Computed values

When rhombohedral ordered Al₀.₅In₀.₅N (R3̄m) is calculated with PET-OMat-S (machine-learned potential), the lowest optical-branch frequency at the BZ center (negative for an imaginary mode) is 175.1 cm-1.
We ran PET-OMat-S (machine-learned potential) on marcasite-type osmium diantimonide (-1% axial strain in the [100] direction) and found that its lowest optical-branch frequency at the BZ center (negative for an imaginary mode) is 87.80 cm-1.
We ran GGA-PBEsol on orthorhombic BC₂As (Pmm2) ((100) in-plane biaxial strain of +2%, no out-of-plane cell relaxation) and found that its lowest optical-branch frequency at the BZ center (negative for an imaginary mode) is 342.0 cm-1.
We ran PET-OMAD-S (machine-learned potential) on orthorhombic SnInAu (Amm2) and found that its lowest optical-branch frequency at the BZ center (negative for an imaginary mode) is 26.78 cm-1.
We ran GGA-PBE on a sheet of GeSe (+3% biaxial strain in its plane) and found that its lowest optical-branch frequency at the BZ center (negative for an imaginary mode) is 67.65 cm-1.
When 4H-carborundum is calculated with revPBE, the lowest optical-branch frequency at the BZ center (negative for an imaginary mode) is 193.6 cm-1.
We ran LDA on trigonal ordered MoSe₀.₂₅Te₁.₇₅ (P3m1) and found that its lowest optical-branch frequency at the BZ center (negative for an imaginary mode) is 17.56 cm-1.
We ran SevenNet-0 (machine-learned potential) on AlB2-type titanium diboride ((112̄0) in-plane biaxial strain of -3%, no out-of-plane cell relaxation) and found that its lowest optical-branch frequency at the BZ center (negative for an imaginary mode) is 392.0 cm-1.
When half-Heusler PtHfGe (F4̄3m) is calculated with GGA-PBE, the lowest optical-branch frequency at the BZ center (negative for an imaginary mode) is 164.7 cm-1 and the double refraction (ne − no) is 0.000.
We ran LDA on rutile SnO2 (P42/mnm) (-3% uniaxial strain along [001]) and found that its lowest optical-branch frequency at the BZ center (negative for an imaginary mode) is 42.81 cm-1.
We ran GGA-PBE on trigonal VWHfC₃ (P3̄m1) (pressurized to 10 GPa) and found that its lowest optical-branch frequency at the BZ center (negative for an imaginary mode) is 52.23 cm-1.
We ran PET-OMat-S+D3(BJ) (machine-learned potential) on wurtzite CdSe (P63mc) (+1% uniaxial strain along [0001], other dimensions held) and found that its lowest optical-branch frequency at the BZ center (negative for an imaginary mode) is 33.48 cm-1.
We ran PET-OMat-S+D3(BJ) (machine-learned potential) on rhombohedral YLiNCl (R3m) and found that its lowest optical-branch frequency at the BZ center (negative for an imaginary mode) is 120.1 cm-1.
When monoclinic ZrGeSi₂O₈ (C2) is calculated with SevenNet-0 (machine-learned potential), the lowest optical-branch frequency at the BZ center (negative for an imaginary mode) is 33.21 cm-1.
We ran MACE-MPA-0 (machine-learned potential) on a sheet of GeGa₂Te₄ and found that its lowest optical-branch frequency at the BZ center (negative for an imaginary mode) is -49.96 cm-1.
When cuprite-type argentous oxide (shear strain of +3.6% between the [001] and [110] directions) is calculated with GGA-PBEsol, the lowest optical-branch frequency at the BZ center (negative for an imaginary mode) is 41.68 cm-1.
We ran GFN1-xTB (tight binding) on rhombohedral ZrSi₃CGe₃ (R3m) (remark: doubtful: it relaxed to a cell whose proportions differ from the given one's by over 8%) and found that its lowest optical-branch frequency at the BZ center (negative for an imaginary mode) is 32.86 cm-1.
We ran GGA-PBE on Ti2C (R-3m) and found that its lowest optical-branch frequency at the BZ center (negative for an imaginary mode) is 262.0 cm-1.
When fluorite-type cobalt disilicide is calculated with LDA, the lowest optical-branch frequency at the BZ center (negative for an imaginary mode) is 350.9 cm-1.
When trigonal SnHfS₂Se₂ (P3m1) is calculated with optB88-vdW, the lowest optical-branch frequency at the BZ center (negative for an imaginary mode) is 26.23 cm-1.
When monoclinic AlScY₂N₄ (Cm) is calculated with PET-OMAD-S+D3(BJ) (machine-learned potential), the lowest optical-branch frequency at the BZ center (negative for an imaginary mode) is 159.4 cm-1.
When double perovskite barium magnesium tungstate (-3% axial strain in the [001] direction) is calculated with MACE-MPA-0 (machine-learned potential), the lowest optical-branch frequency at the BZ center (negative for an imaginary mode) is 106.0 cm-1.
When 1T-tantalum(IV) selenide (P3̄m1) ((0001) biaxial strain, ε = -3%) is calculated with LDA, the lowest optical-branch frequency at the BZ center (negative for an imaginary mode) is 158.5 cm-1.
We ran MACE-MPA-0 (machine-learned potential) on tetragonal NbAlCa₂O₆ (P4/mmm) and found that its lowest optical-branch frequency at the BZ center (negative for an imaginary mode) is -72.22 cm-1.
When ThRu2Ge2 (I4/mmm) is calculated with GGA-PBEsol, the lowest optical-branch frequency at the BZ center (negative for an imaginary mode) is 89.35 cm-1.
When hexagonal ordered Sn₀.₂₅Ge₀.₇₅ (P6₃mc) ((0001) biaxial strain, ε = +1%) is calculated with MACE-MPA-0 (machine-learned potential), the lowest optical-branch frequency at the BZ center (negative for an imaginary mode) is 42.01 cm-1.
When CdCl2-type nickel diiodide (R3̄m) is calculated with rev-vdW-DF2 (remark: not the ground state), the lowest optical-branch frequency at the BZ center (negative for an imaginary mode) is 72.32 cm-1.
We ran GFN1-xTB (tight binding) on wurtzite gallium(III) arsenide ((0001) biaxial strain, ε = -1.5%) and found that its lowest optical-branch frequency at the BZ center (negative for an imaginary mode) is 45.75 cm-1.
When CaCd2Sb2 (P-3m1) (on the lattice of CaMn2Sb2) is calculated with GGA-PBEsol, the lowest optical-branch frequency at the BZ center (negative for an imaginary mode) is 61.18 cm-1.
We ran GGA-PBEsol on rutile germanium oxide (pressurized to 10 GPa) and found that its lowest optical-branch frequency at the BZ center (negative for an imaginary mode) is 131.7 cm-1, its average high-frequency dielectric constant is 4.215, its directionally averaged long-wavelength refractive index is 2.053 and its double refraction (ne − no) is 0.075. Measurements on GeO2 (P42/mnm) at ambient pressure find an electronic permittivity of 4.1 (in the basal plane). Measurements on GeO2 (crystalline, 6-coordinated Ge, P42/mnm) at ambient pressure find a refractive index of 2.016 (at 589 nm, mean over crystal directions if anisotropic). Measurements on GeO2 (hexagonal, P3121) at ambient pressure find a size of the birefringence of 0.04.
We ran PET-OMAD-S (machine-learned potential) on orthorhombic ordered Sn₀.₃₇₅Ge₀.₃₇₅Si₀.₂₅ (Pmm2) and found that its lowest optical-branch frequency at the BZ center (negative for an imaginary mode) is 39.39 cm-1.
We ran r²SCAN on hexagonal AgGaO₂ (P6₃/mmc) (at the lattice parameters of ScAgO₂) and found that its lowest optical-branch frequency at the BZ center (negative for an imaginary mode) is 42.51 cm-1, its average high-frequency dielectric constant is 5.471 and its directionally averaged long-wavelength refractive index is 2.339.